First-principles data

Calculations on cubic BaF2 in Fm-3m with DFT-PBEsol yield a lattice constant a of 6.131 Å, a density of 5.054 g/cm³, a mean distance to the nearest neighbour of 2.655 Å and a mean distance from Ba to its 8 nearest neighbours of 2.655 Å. As measured, it has a = 6.2 Å and a density of 4.88 g/cm³ (single crystal).